MgNbB4 (P6/mmm) / DFT (r2SCAN) / G: 180 GPa / Young's modulus of elasticity: 417 GPa
Ru2B (Pnnm) / hybrid DFT (HSE06) / volume: 11.6 Å³/atom
double perovskite Sr2CoTeO6 / r²SCAN+U / formation energy per atom: -2.24 eV atom⁻¹
SrBeSbF (P4/nmm) / DFT (r2SCAN) / formation energy per atom: -1.89 eV atom⁻¹
ReMnB2 (Pmc21) / DFT (r2SCAN) / site magnetic moment (max.): 2.82 Bohr magnetons / magnetization: 0.00 T / abs((N_↑ − N_↓)/(N_↑ + N_↓)) at E_F: 0.00 % / lowest energy among non-FM spin configurations, referenced to FM: -73 meV per magnetic atom
BeCdSn2P4 (I-4) / DFT (r2SCAN) / theoretical direct gap E_g^dir: 1.18 eV
Hf3Ti2SnB8 (P3m1) / DFT (PBEsol) / bulk modulus B: 219 GPa
ZnNi2O4 (I41/amd) / r²SCAN+U (remark: the magnetic order is undecided) / net magnetic moment μ: 0.29 Bohr magnetons per atom
Zr5Cu4 (I4/mmm) / DFT (r2SCAN) / calculated density: 7.27 g/cm3 / energy relative to competing phases: 39 meV/atom / energy of cohesion: 5.01 eV atom⁻¹ / DOS at E_F: 0.59 per eV per atom
ScRuNOF6 (Cm) / hybrid DFT (HSE06) / theoretical direct gap E_g^dir: 4.17 eV
Zn2BeTe3 (Imm2) / Meep, on r²SCAN with the gap of HSE06 / zone efficiency of a planar lens at 633 nm: 80 %
Y5Si2B8 (P4/mbm), (001) surface / DFT (r2SCAN) / E_surf: 1.38 J/m^2
Lu4HfTi3O14 (Cc) / r²SCAN+U / volume: 11.9 Å³/atom
AgGa2Si2As5 (C2) / r²SCAN, from the elastic constants / longitudinal elastic wave velocity of the polycrystalline aggregate: 5.06 km s⁻¹ / transverse elastic wave velocity v_t of the polycrystalline material: 2.87 km s⁻¹ / θ_D from the elastic constants C_ij: 335 K
γ-cuprous iodide, (1 0 0) face / r²SCAN+rVV10 / E_surf: 0.25 J/m^2
Pb3Se2S (P-3m1) / r²SCAN+rVV10 / bulk modulus B: 56 GPa
Ga3AsP2 (P63mc) / hybrid DFT (HSE06) / theoretical VBM–CBM gap: 1.93 eV
Mg2HfZr3N6 (P3m1) / DFT (r2SCAN) / volume: 11.7 Å³/atom
HfO(SeO3) (Pnma) / r²SCAN+D4 / bulk modulus B: 71 GPa
RuIr2ZnGa2Ge2 (Pnn2) / DFT (PBEsol) / calculated density: 11.71 g/cm3 / energy relative to competing phases: 19 meV/atom
digallium tritelluride (Cc) / r²SCAN+rVV10 / bulk modulus B: 31 GPa
Zr4Ni4Cu3In3Sn (R3m) / hybrid DFT (HSE06) / formation energy per atom: -0.45 eV atom⁻¹
PbIn2S4 (Pnma) / r²SCAN+rVV10 / volume: 22.2 Å³/atom [measured: volume = 22.13 Å³/atom (diffraction)]
ZrAsTe (P4/nmm) / r²SCAN+D4 / volume: 24.3 Å³/atom
Pb2Cu3InO7 (Pmmm), gap: HSE06 / Meep, on r²SCAN / reticle-induced offset in best focus between two pitches: 6.1 nm / image contrast of the mask's dense lines: 98.6 %
ScNbB4 (Immm) / DFT (r2SCAN) / calculated density: 5.30 g/cm3 / energy relative to competing phases: 16 meV/atom / energy of cohesion: 6.83 eV atom⁻¹ / DOS at E_F: 0.13 per eV per atom
wurtzite boron nitride / hybrid DFT (HSE06) / theoretical VBM–CBM gap: 6.52 eV [measured: BN (phase not stated): band gap = 5.9 eV (298 K)]
trizinc bis(orthophosphate) (R3) / DFT (r2SCAN) / net magnetic moment μ: 0.00 Bohr magnetons per atom
Al3Se4 (P-3m1) / r²SCAN+rVV10 / minimum plasma frequency over polarization directions: 0.22 eV / ratio of the two largest principal plasma energies (smaller/larger): 1 / solar absorptance of a flat surface: 63 % / luminous transmittance in daylight (10 nm film): 89 % / localised surface plasmon Q factor (−ε_1/ε_2) for 633 nm light: 0.00 / reflectivity at 633 nm: 8 %
Nb5C4N (C2/m) / DFT (r2SCAN) / room-temperature resistivity: 41.5 μΩ·cm
CuPS (P31) / r²SCAN+rVV10 / calculated density: 4.12 g/cm3 / energy of cohesion: 3.87 eV atom⁻¹
Ir2Pt6BeSi3 (R3m) / DFT (r2SCAN) / formation energy per atom: -0.72 eV atom⁻¹